r²SCAN+rVV10 predicts that ZrW2O8 [P21/m] has a calculated band gap of 1.90 eV. In experiments on ZrW2O8 (P213), the optical gap is 4.0 eV (at an unstated temperature).
r²SCAN gives pyrochlore Dy$_2$Ge$_2$O$_7$(110) (remark: may be polar) a surface energy of 1.69 J/m².
r²SCAN predicts that Ti5N6 [Cmc21] has a density of 4.76 g/cm³, an energy above competing phases of 113 meV/atom, a cohesive energy of 6.44 eV/atom and a states at Fermi level of 0.33 per eV per atom.
PBEsol gives Cs$_3$Sc$_8$Zr$_3$Se$_{16}$ [R3m, No. 160] a net moment of 0.00 μB per atom.
r²SCAN gives ScInO$_2$ [R-3m, No. 166] a bulk modulus of 130 GPa.
r²SCAN predicts that Fe$_2$TcIn [I4/mmm, No. 139] has a volume of 15.0 Å³ per atom.
r²SCAN predicts that RbHfTa$_{16}$Bi$_2$ [P4mm, No. 99] has a net moment of 0.00 μB per atom.
r²SCAN predicts that NiPt2 [P-3m1] has an energy of formation of -0.10 eV per atom.
r²SCAN gives Sr$_3$CuSbTe$_2$ [P6$_3$/mmc, No. 194] an electronic permittivity by r2SCAN of 7.77.
HSE06 predicts that Cu4GeO4 [I-4m2] has an energy of formation of -0.84 eV per atom.
r²SCAN predicts that the (221) surface of Na14Tl [P42/mnm] has a surface energy of 0.25 J/m².
RPBE predicts that ullmannite-type IrSbSe(100) has an adsorption energy of H by RPBE of -0.46 eV.
r²SCAN+rVV10 gives Cs$_2$CaSnBr$_6$ [P2$_1$/c, No. 14] a net moment of 0.00 μB per atom.
r²SCAN predicts that the (001) surface of RhPd2Au3Be4 [Amm2] (remark: on the RhAu side of (001), next to Rh) has a barrier to splitting adsorbed H2 in r2SCAN of 0.10 eV and a transition-state energy for splitting H2 in r2SCAN of -0.62 eV.
optB86b-vdW gives ThPa$_2$Te$_9$ [Pbcn, No. 60] a density of 7.56 g/cm³, an energy above competing phases of 16 meV/atom and a states at Fermi level of 0.25 per eV per atom.
r²SCANh gives NiThS$_2$ [P2$_1$/c, No. 14] a volume of 18.9 Å³ per atom.